Computed values

- HfNbCSn (space group P-3m1): GGA-PBEsol elastic constant C33 276.4 GPa, elastic constant C44 113.2 GPa, Poisson's ratio (Hill average) 0.255, longitudinal speed of sound in a polycrystal 5.302 km/s, transverse speed of sound in a polycrystal 3.039 km/s, elastic Debye temperature 397.0 K
- Ti3PdNi2 (space group P4/mmm): GGA-PBEsol elastic constant C33 224.3 GPa, elastic constant C44 70.30 GPa, Poisson's ratio (Hill average) 0.394, longitudinal speed of sound in a polycrystal 5.446 km/s, transverse speed of sound in a polycrystal 2.276 km/s, elastic Debye temperature 320.7 K
- RbLiGeF6 (space group P312): GGA-PBEsol elastic constant C33 45.20 GPa, elastic constant C44 14.04 GPa, Poisson's ratio (Hill average) 0.293, longitudinal speed of sound in a polycrystal 3.723 km/s, transverse speed of sound in a polycrystal 2.014 km/s, elastic Debye temperature 267.9 K
- CrMo2CN2 (space group P-6m2): GGA-PBEsol elastic constant C33 877.8 GPa, elastic constant C44 181.4 GPa, Poisson's ratio (Hill average) 0.248, longitudinal speed of sound in a polycrystal 8.969 km/s, transverse speed of sound in a polycrystal 5.193 km/s, elastic Debye temperature 814.9 K
- TaW6 (space group I4/mmm): GGA-PBEsol elastic constant C33 507.9 GPa, elastic constant C44 135.1 GPa, Poisson's ratio (Hill average) 0.297, longitudinal speed of sound in a polycrystal 5.091 km/s, transverse speed of sound in a polycrystal 2.736 km/s, elastic Debye temperature 361.5 K
- CuO (cupric oxide) (space group P42/mmc): GGA-PBEsol elastic constant C33 371.7 GPa, elastic constant C44 10.55 GPa, Poisson's ratio (Hill average) 0.430, longitudinal speed of sound in a polycrystal 5.636 km/s, transverse speed of sound in a polycrystal 1.976 km/s, elastic Debye temperature 303.8 K; vs experiment: CuO (C2/c): Poisson's ratio 0.31 (polycrystal, measured elastic data extrapolated to full density), Debye temperature 390 K (calorimetric, low-temperature heat capacity)
- TiTa2Ru5Al2 (space group P4/mmm): GGA-PBEsol elastic constant C33 426.8 GPa, elastic constant C44 104.2 GPa, Poisson's ratio (Hill average) 0.284
- LaRhNiP2 (space group P4/nmm): GGA-PBEsol elastic constant C33 260.2 GPa, elastic constant C44 111.5 GPa, Poisson's ratio (Hill average) 0.265, longitudinal speed of sound in a polycrystal 6.023 km/s, transverse speed of sound in a polycrystal 3.407 km/s, elastic Debye temperature 451.7 K